Simulation summary

B1 SrTe / r2SCAN0 / volume 37.5 A^3/atom
KH3Se2O6 (space group #60) / r2SCAN0 / volume 13.2 A^3/atom
Magnéli phase V5O9 (space group #2) / vdW-DF-cx / volume 9.9 A^3/atom; vs observed: volume = 9.99 Å³/atom (diffraction)
BiTeCl (space group #186) / LAK / volume 35.5 A^3/atom
zinc-blende CdS (space group F-43m) / revTPSS / volume 25.6 A^3/atom; vs observed: volume = 24.81 Å³/atom (diffraction)
AlSb (space group F-43m), on the r2SCAN+rVV10 structure / AFQMC (remark: in a supercell of 8 atoms, carried to the infinite crystal by the RPA) / volume 28.9 A^3/atom; vs observed: volume = 28.86 Å³/atom (diffraction)
Ba3Zr2S7 (space group #136) / MS2 / volume 26.8 A^3/atom; vs observed: volume = 26.32 Å³/atom (153 K, diffraction)
rock-salt CoO / r2SCAN+D4 / volume 9.4 A^3/atom; vs observed: volume = 9.68 Å³/atom (diffraction)
RbC8 (space group #70) / LAK / volume 13.6 A^3/atom
EuCdGeS4 (space group Ama2) / B3LYP / volume 26.1 A^3/atom
RbTi2(PO4)3 (space group #167) / HSEsol / volume 12.9 A^3/atom; vs observed: volume = 12.97 Å³/atom (295 K, diffraction)
YAlO3 (space group Pnma) / BLYP / volume 10.7 A^3/atom; vs observed: YAlO3 (P63/mmc): volume = 12.34 Å³/atom (diffraction)